First-principles data

Measurements on ZrMo2O8 (C2/c) find a = 11.424, b = 7.93, c = 7.461 Å (single crystal, 293 K, single-crystal X-ray diffraction, on the paper's own axes) and a density of 4.771 g/cm³ (monoclinic, powder, X-ray density, X-ray diffraction). monoclinic zirconium molybdate (C2/c, No. 15) was studied in r²SCAN, where its a-axis lattice constant equals 11.48 Å, its unit-cell edge length b equals 7.921 Å, its unit-cell edge length c equals 7.480 Å, its crystallographic density D_x equals 4.748 g/cm^3, its ⟨d_NN⟩ equals 1.828 Å and its lattice parameter β (conventional cell) equals 122.3 deg.
Within EAM (force field), W₅TaTi₂ (C2/m, No. 12) is found to have a transverse wave speed c_T in a polycrystalline solid of 2.690 km/s and a Debye temperature derived from elastic moduli of 351.0 K.
Within HSE06, TaScMg₂O₆ (R3, No. 146) is found to have a theoretical direct gap E_g,dir of 6.255 eV.
Within AM05, Ca2HfZrSb4 (P2/m) (remark: doubtful: it includes the strain energy of another functional's geometry) is found to have a formation enthalpy of -0.76 eV per atom.
Within AM05, MoRb₂Cl₄Br₂ (I4/mmm, No. 139) is found to have a theoretical band gap of 0.00 eV.
Experiment gives ZnP2 (P41212) a thermal conductivity of 14 W/(m K) (single crystal, 300 K). Within r²SCAN, ZnP2 (I4122) is found to have a Tr(κ_L)/3 at 300 K of 7.625 W m-1 K-1, a phonon thermal conductivity κ_ph in the plane normal to c at 300 K of 6.481 W m-1 K-1, a c-axis component of the lattice thermal conductivity tensor at 300 K of 9.912 W m-1 K-1 and an orientation-averaged phonon thermal conductivity at 300 K for isotopically pure material of 7.804 W m-1 K-1.
Experimentally, unstrained ZrTe (P-6m2) has a volume of 23.68 Å³/atom (diffraction). Within vdW-DF3-opt1, zirconium monotelluride (ZrTe) (P4/nmm, No. 129) (+1.2% biaxial strain in the (001) plane) is found to have an atomic volume of 24.8 Å^3/atom.
Lu₃O₄Br (P4/mmm, No. 123) was studied in r²SCAN, where its formation enthalpy equals -3.44 eV per atom.
Mo₂WC₃ (Amm2, No. 38) was studied in PBEsol (remark: without LO-TO splitting), where its highest-frequency Γ mode without LO–TO splitting equals 677 cm⁻¹.
Within PBEsol+DMFT, Au₂Ni₄MnMgN₂ (I4/mmm, No. 139) (-3% biaxial strain in the (100) plane, other dimensions held) (remark: not the ground state) is found to have a largest long-lived d-shell local moment in the paramagnetic state of 3.294 μ_B and a maximum instantaneous local moment of a d shell of 3.495 μ_B.
Within r²SCAN, pyrite-type zinc peroxide (-4.5% biaxial strain in the (001) plane) is found to have an atomic volume of 9.2 Å^3/atom.
LuScO2S (P4mm) was studied in PBEsol, where its low-frequency dielectric constant equals 15.1.
Within r²SCAN, KCsAs₂O₄ (C2, No. 5) is found to have a lowest optical-branch frequency at the BZ center (negative for an imaginary mode) of -55.05 cm⁻¹, a mean clamped-ion dielectric constant of 3.117 and a directionally averaged long-wavelength refractive index of 1.766.
Within PBEsol, InAg₂NaCl₆ (R3, No. 146) (-3% biaxial strain in the (0001) plane) is found to have a low-frequency dielectric constant of 8.5.
Pb₃SnHg₄S₄ (P3m1, No. 156) was studied in SCAN+rVV10, where its theoretical band gap equals 0.44 eV.
Zr4CuAg (P4/mmm) was studied in rMS-RPBEl, where its atomic volume equals 20.3 Å^3/atom.